First-principles data

Compound & Symmetry & Case & measured & Method & Remark & Result \\
\hline
Mn4Fe & I4/m & - & - & GGA-PBEsol & doubtful: it relaxed to a cell whose proportions differ from the given one's by over 8% & net magnetic moment 1.10 μB per atom \\
In$_2$GaAs$_3$ (indium gallium arsenide) & C2/m & pressure: 3 GPa & - & r2SCAN-L & - & density of states within about 0.4 eV of the Fermi level 0.297 states/eV per atom \\
C$_5$H$_{10}$N$_2$O$_7$P$_2$ & P$\bar{1}$ & pressure: 6 GPa & C5H10N2O7P2 (P-1) at ambient pressure: volume = 9.14 Å³/atom (298 K, diffraction) & PET-MAD-S 1.6+D3(BJ) (machine-learned potential) & - & volume 7.6 Å³ per atom \\
K$_2$MoF$_6$ (potassium molybdenum fluoride) & P$\bar{3}$m1 & - & - & DFT-LDA & - & net magnetic moment 0.22 μB per atom \\